First-principles data

According to SevenNet-l3i5+D3(BJ) (machine-learned potential), Bi1 O4 Sb1 [P21/c] (-4.5% (001) biaxial strain) has an average volume per atom of 14 Å^3/atom. In the lab, unstrained Bi1 O4 Sb1 (C2/c) shows a volume of 12.86 Å³/atom (293 K, diffraction).

At the PBE level, Al4 Mo1 Nb1 [P2] shows an average volume per atom of 16 Å^3/atom.

At the WC level, Li2 O6 Sb1 Ta1 [R-3] (remark: doubtful: it includes the strain energy of another functional's geometry) shows a formation energy per atom of -2.2 eV/atom.

At the PBE level, Ge2 S1 Sn2 Te3 [Cm] (-1% (010) biaxial strain) shows a calculated VBM–CBM gap of 0.4 eV.